{"formula": "ordered Sn₀.₂Si₀.₈C", "sg": "I4̄m2", "case": "-0.75% (001) biaxial strain", "xc": "MACE-MPA-0 (machine-learned potential)", "average volume per atom [Å³/atom]": 11.5}
{"formula": "InGaSe3", "sg": "C2/m", "xc": "PBEsol", "average volume per atom [Å³/atom]": 24.4}
{"formula": "cubic ZnIn₂S₄", "sg": "Fd3̄m", "xc": "PBEsol", "average volume per atom [Å³/atom]": 21.1, "measured": "volume 21.21 Å³/atom (diffraction)"}
{"formula": "Sr₂BiTaO₆", "sg": "P4/mmm", "case": "pressure: 3 GPa", "xc": "SevenNet-l3i5 (machine-learned potential)", "average volume per atom [Å³/atom]": 15.3}